L12 Pt3Zn was studied in PBE, where its formation energy equals -0.32 eV per atom.

WS3 [P4/ncc] was studied in PBE (remark: doubtful: it includes the strain energy of another functional's geometry), where its formation energy equals -0.37 eV per atom.

P2TeO8 [#12] was studied in MACE-MPA-0+D3(BJ) (machine-learned potential), where its formation energy equals -1.71 eV per atom.

Fe4Pd [#166] was studied in PBE, where its formation energy equals 0.06 eV per atom.

PtNiGeSi [#11] was studied in optB88-vdW (remark: doubtful: it includes the strain energy of another functional's geometry), where its formation energy equals -0.37 eV per atom.

Within r2SCAN, TaNbCN [#156] is found to have a formation energy of -0.47 eV per atom.

Within PBE, TiW [#221] is found to have a formation energy of 0.11 eV per atom.

SrMnNO2 [#123] was studied in PBE, where its formation energy equals -1.47 eV per atom.

cubic PbZrO3 [Pm-3m] was studied in LDA, where its formation energy equals -2.78 eV per atom.

tetragonal tin monophosphide was studied in PBE, where its formation energy equals -0.03 eV per atom.

Within PBEsol, CaPbZrTiO6 [#39] is found to have a formation energy of -2.87 eV per atom.

Within r2SCAN, AlNbC2 [#174] is found to have a formation energy of 0.36 eV per atom.

Within PBE, β-Cr3Al9Si is found to have a formation energy of -0.18 eV per atom.

Within PBE, Mn5Sn3Ge4 [#107] is found to have a formation energy of 0.05 eV per atom.

Within LDA, MgCd2SnO4 [P3m1] (remark: doubtful: it includes the strain energy of another functional's geometry) is found to have a formation energy of -1.59 eV per atom.

cubic perovskite strontium stannate was studied in r2SCAN, where its formation energy equals -2.51 eV per atom.

Zn2PI [#187] was studied in PET-OMAD-S (machine-learned potential), where its formation energy equals -0.14 eV per atom.

PtNiCu2 [#160] was studied in SevenNet-l3i5 (machine-learned potential), where its formation energy equals 0.03 eV per atom.

PbTe [Pm-3m] was studied in PET-MAD-S 1.6 (machine-learned potential), where its formation energy equals -0.25 eV per atom. Measurements on PbTe (Fm-3m) find a formation enthalpy of -70.6 kJ/mol (at 298 K).

MgAs2O5 [#63] was studied in MACE-MPA-0 (machine-learned potential), where its formation energy equals -1.58 eV per atom.

Within WC, YNbO4 [P2/c] (started as Pc) (remark: doubtful: it includes the strain energy of another functional's geometry) is found to have a formation energy of -3.26 eV per atom.

Within MACE-MPA-0 (machine-learned potential), In2AlP3 [#156] is found to have a formation energy of -0.34 eV per atom.

Within LDA, Hf2RuTiO8 [C222] (remark: doubtful: it includes the strain energy of another functional's geometry) is found to have a formation energy of -3.18 eV per atom.

Cu3Co3WO8 [R-3m] was studied in PBE+U, where its formation energy equals -1.17 eV per atom.